DFT results

| Crystal | Space group | System | Functional | Remark | Highest zone-center phonon frequency [cm⁻¹] | lab value |
|---|---|---|---|---|---|---|
| Ag2CsCl3 | Immm, no. 71 | - | HSE | without LO-TO splitting | 208 | - |
| InZr2N | R-3m, no. 166 | - | GGA-PBEsol | without LO-TO splitting | 528 | - |
| LaTaSi3 | P63/mmc | - | PET-OMAD-S (machine-learned potential) | without LO-TO splitting | 498 | - |
| GaSiO3 | P-31m, no. 162 | - | PET-OMat-S (machine-learned potential) | without LO-TO splitting | 789 | - |
| CaBO3 | P1, no. 1 | - | GGA-PBEsol | without LO-TO splitting | 1425 | - |
| PdAg | Pmmn | - | PET-OMAD-S (machine-learned potential) | without LO-TO splitting | 204 | - |
| GaAlAsSb | P3m1 | - | PET-OMat-S (machine-learned potential) | without LO-TO splitting | 313 | - |
| TiMoSiGe3 | C2, no. 5 | - | r²SCAN | without LO-TO splitting | 351 | - |
| Mg2BaSb2 | Fddd, no. 70 | - | r²SCAN | without LO-TO splitting | 281 | - |
| Ag2BC2 | I4/mmm, no. 139 | on the lattice of Mg2BC2 | HSE | without LO-TO splitting | 1603 | - |
| RbBrF6 | R-3m, no. 166 | +3% biaxial strain in the (10-10) plane | GGA-PBEsol | without LO-TO splitting | 554 | unstrained RbBrF6 (R-3): highest zone-centre phonon = 564 cm⁻¹ (powder, Raman spectroscopy at room temperature) |
| Sc2N | P63mc | - | r²SCAN | without LO-TO splitting | 461 | - |
| Sn3NiHf2 | R-3m, no. 166 | - | DFT-LDA | without LO-TO splitting | 276 | - |
| AgCu3Ba2O4 | C2/m, no. 12 | +2% uniaxial strain along [010], other dimensions held | GGA-PBEsol | without LO-TO splitting | 619 | - |
| LiRb2TeH | P4/mmm, no. 123 | - | PET-OMat-S (machine-learned potential) | without LO-TO splitting | 722 | - |
| RuOI2 | Immm, no. 71 | - | optB88-vdW | without LO-TO splitting | 707 | - |